Simulation summary

formula  space group  system  method  remark  result  lab value
Cd3SeC3  P-6m2  -  revTPSS  -  density of states within about 0.2 eV of the Fermi level 0.317 states/eV per atom  -
cubic Co$_{4}$GaY  F$\bar{4}$3m  -1% uniaxial strain along [001]  AM05  -  density of states within about 0.2 eV of the Fermi level 1.474 states/eV per atom; spin polarisation near the Fermi level -62.41 %; largest spin moment on one atom 1.232 μB  unstrained Co4GaY (alloy, P6/mmm): ordered moment = 0.9 μB (for Co, 293 K, neutron powder diffraction)
rhombohedral CHf$_{3}$N  R3m  -  OFR2  -  density of states within about 0.2 eV of the Fermi level 0.593 states/eV per atom  -
SnSi3Ge4  P3m1  -  optB88-vdW  -  density of states within about 0.2 eV of the Fermi level 0.110 states/eV per atom  -
Pd2CuSn  I4/mmm  -4.5% biaxial strain in the (010) plane, other dimensions held  r2SCAN+SOC  -  density of states within about 0.2 eV of the Fermi level 0.340 states/eV per atom; mean Fermi velocity 8.843 10⁵ m/s; energy relative to the unstrained cell 76.55 meV/atom; mean in-plane stress, positive in tension -20.13 GPa  -
cubic AlHfRhRu  F$\bar{4}$3m  -  HLE17  -  density of states within about 0.2 eV of the Fermi level 0.115 states/eV per atom  -
L12 PbPt$_{3}$  -  -  PBEsol  -  density of states within about 0.2 eV of the Fermi level 0.303 states/eV per atom; mean Fermi velocity 2.964 10⁵ m/s  -
SnPb3Ge4  P3m1  -  r2SCAN+rVV10  -  density of states within about 0.2 eV of the Fermi level 0.235 states/eV per atom  -
Ti3Pt4  I4/mmm  -0.8% uniaxial strain along [100]  BEEF-vdW  -  density of states within about 0.2 eV of the Fermi level 0.863 states/eV per atom; energy relative to the unstrained cell 0.214 meV/atom; uniaxial stress, positive in tension -0.433 GPa  -
orthorhombic Ba$_{2}$NaSr  Cmmm  -  HSE06  -  density of states within about 0.2 eV of the Fermi level 1.119 states/eV per atom; mean Fermi velocity 2.746 10⁵ m/s  -
tetragonal CInNiRh$_{2}$  P4/mmm  -  HSE06  -  density of states within about 0.2 eV of the Fermi level 0.269 states/eV per atom; shear modulus (Hill average) 74.07 GPa; Young's modulus (Hill average) 200.7 GPa; elastic constant C11 408.7 GPa; elastic constant C12 168.2 GPa; elastic constant C13 153.8 GPa  -
cubic CCdY$_{3}$  Pm$\bar{3}$m  -  r2SCAN-L  doubtful: the average over energy may be far from the value at the Fermi level itself, and can even change the other way  density of states within about 0.2 eV of the Fermi level 1.353 states/eV per atom  -
monoclinic Co$_{4}$PdPt  P2/m  on the lattice of MnCo4Pd  HSEsol  doubtful: a control may not isolate what it is meant to, or may not be quite as described  density of states within about 0.2 eV of the Fermi level 0.388 states/eV per atom; spin polarisation near the Fermi level -38.56 %; largest spin moment on one atom 2.250 μB  -
hexagonal Ge$_{2}$Ni$_{3}$Sn  P6/mmm  -  PBEsol  -  density of states within about 0.2 eV of the Fermi level 0.600 states/eV per atom; shear modulus (Hill average) 63.07 GPa; Young's modulus (Hill average) 165.4 GPa; elastic constant C11 233.2 GPa; elastic constant C12 113.0 GPa; elastic constant C13 93.54 GPa  -
tetragonal CaLuS$_{2}$  P4/mmm  on the lattice of CaLaS2  HSE06  -  density of states within about 0.2 eV of the Fermi level 0.264 states/eV per atom; mean Fermi velocity 9.232 10⁵ m/s  -
hexagonal AuCu$_{5}$  P$\bar{6}$2m  -  HISS  -  density of states within about 0.2 eV of the Fermi level 0.232 states/eV per atom  -
LuAu2In  Fm-3m  -  r2SCAN+SOC  -  density of states within about 0.2 eV of the Fermi level 0.370 states/eV per atom; mean Fermi velocity 9.121 10⁵ m/s  -
tetragonal Ir$_{2}$RuW  I4/mmm  -  SOGGA  -  density of states within about 0.2 eV of the Fermi level 0.662 states/eV per atom; mean Fermi velocity 4.691 10⁵ m/s  -
orthorhombic CHfSiV  Pmn2$_{1}$  -  r2SCAN  -  density of states within about 0.2 eV of the Fermi level 0.583 states/eV per atom  -
trigonal STeTi  P$\bar{3}$m1  -1.5% biaxial strain in the (0001) plane  HSEsol  -  density of states within about 0.2 eV of the Fermi level 0.337 states/eV per atom  -
monoclinic As$_{3}$BiCd$_{2}$Pb$_{2}$  C2  -  MN15-L  -  density of states within about 0.2 eV of the Fermi level 0.073 states/eV per atom  -
cubic BaMoO$_{3}$  -  +3.6% biaxial strain in the (001) plane, other dimensions held  LDA (VWN)  -  density of states within about 0.2 eV of the Fermi level 0.432 states/eV per atom  -
tetragonal AuPd$_{2}$Zn$_{3}$  P4/mmm  +1.5% biaxial strain in the (001) plane, other dimensions held  HSE06  -  density of states within about 0.2 eV of the Fermi level 0.227 states/eV per atom; energy relative to the unstrained cell 5.950 meV/atom; mean in-plane stress, positive in tension 4.001 GPa  -
tetragonal Ge$_{2}$LaPdSi  I4mm  -2% biaxial strain in the (100) plane  HISS  -  density of states within about 0.2 eV of the Fermi level 0.203 states/eV per atom; mean in-plane stress, positive in tension -4.409 GPa  -
hexagonal NTeZr$_{2}$  P6$_{3}$/mmc  -  r2SCAN  -  density of states within about 0.2 eV of the Fermi level 0.369 states/eV per atom  -
orthorhombic Nb$_{2}$Pd  Fmmm  +0.5% biaxial strain in the (100) plane  r2SCAN  -  density of states within about 0.2 eV of the Fermi level 0.690 states/eV per atom; mean Fermi velocity 5.251 10⁵ m/s; energy relative to the unstrained cell 0.469 meV/atom; mean in-plane stress, positive in tension 0.855 GPa  -
orthorhombic titanium monoboride (TiB)  Pnma  -  LDA  -  density of states within about 0.2 eV of the Fermi level 0.523 states/eV per atom  -
tetragonal Al$_{3}$Co$_{4}$Ge  P4/mmm  -3% biaxial strain in the (001) plane  PBEsol+SOC  -  density of states within about 0.2 eV of the Fermi level 0.557 states/eV per atom; largest spin moment on one atom 0.326 μB; largest orbital moment on one atom, in size 0.009 μB  -
RuCo2Ni2  R-3m  -0.8% biaxial strain in the (0001) plane  PBEsol  -  density of states within about 0.2 eV of the Fermi level 1.202 states/eV per atom; spin polarisation near the Fermi level -35.96 %; largest spin moment on one atom 1.679 μB; energy relative to the unstrained cell 2.391 meV/atom; mean in-plane stress, positive in tension -4.539 GPa  -
trigonal GeS$_{4}$Se$_{2}$V$_{2}$  P$\bar{3}$m1  -  rVV10  -  density of states within about 0.2 eV of the Fermi level 0.350 states/eV per atom; spin polarisation near the Fermi level 41.04 %; shear modulus (Hill average) 23.47 GPa; Young's modulus (Hill average) 58.63 GPa; elastic constant C11 116.6 GPa; elastic constant C12 26.21 GPa  -
D1a Ni$_{4}$W  -  +2.4% uniaxial strain along [110]  LDA  -  density of states within about 0.2 eV of the Fermi level 0.900 states/eV per atom  -
CsCl-type cobalt monosilicide  Pm$\bar{3}$m  -  MS0  -  density of states within about 0.2 eV of the Fermi level 0.125 states/eV per atom; spin polarisation near the Fermi level 42.39 %; largest spin moment on one atom 0.964 μB  -